Computed values

* C5H12Cl2N4OZn in P-1, at 1.5 GPa: rVV10 volume 9.5 Å³ per atom; vs experiment: C5H12Cl2N4OZn (P-1) at ambient pressure: volume 11.14 Å³/atom (100 K, diffraction)
* CuMn2InTe4 in I-42m: DFT-r2SCAN volume 30.8 Å³ per atom
* SrCu2O2 in I41/amd, +1.5% biaxial strain in the (110) plane: PET-OMAD-S (machine-learned potential) volume 14.4 Å³ per atom
* Pb7S5Se2 in R-3m: DFT-r2SCAN volume 27.4 Å³ per atom
* Nb4Al2BC in P312: MACE-MPA-0 (machine-learned potential) volume 15.1 Å³ per atom
* HfAu4Ag in C2/m: HISS volume 18.1 Å³ per atom
* Y4BSeS2 in Imma, Imma order with 46% unlike pairs: DFT-r2SCAN volume 21.7 Å³ per atom
* Pb3MgS4 in Pmn21: DFT-PBEsol volume 24.2 Å³ per atom
* Zn6NAsBi2 in Fm-3m: DFT-PBEsol volume 18.6 Å³ per atom
* Sc2S2Se in R-3m: rev-vdW-DF2 volume 22.2 Å³ per atom
* TiRh4ZnCdAl in P4mm: SevenNet-0 (machine-learned potential) volume 14.8 Å³ per atom
* Au2InBi2 in P63/mmc: DFT-r2SCAN volume 26.3 Å³ per atom
* FeCoSi in Pnma, at 10 GPa: DFT-r2SCAN (remark: doubtful) volume 10.5 Å³ per atom
* Sc3Cu4 in I4/mmm: DFT-r2SCAN volume 16.3 Å³ per atom
* Ba2CaTaO6 in C2/m, (001) biaxial strain, ε = +1%: MS1 volume 15.8 Å³ per atom
* AgPd5AlGa in I4mm: MS0 volume 14.6 Å³ per atom
* Mn3GaVSe8 in R3m: MACE-MPA-0 (machine-learned potential) volume 21.4 Å³ per atom
* Sc4SbTe3 in Pmm2: DFT-r2SCAN volume 25.8 Å³ per atom
* Sr2CaB6O12 in R-3: DFT-r2SCAN volume 11.7 Å³ per atom
* Dy2RePt3Si4 in P-4m2: HSE12 volume 16.9 Å³ per atom
* CuNi2InSb in P3m1: PET-OMat-S (machine-learned potential) volume 16.2 Å³ per atom
* NiSiS in Pca21: DFT-PBEsol volume 13.6 Å³ per atom
* TiSSe in I212121, +1% uniaxial strain along [010]: PET-MAD-S 1.6+D3(BJ) (machine-learned potential) volume 26.4 Å³ per atom
* VWNi8 in Pmmm: SG4 volume 11.1 Å³ per atom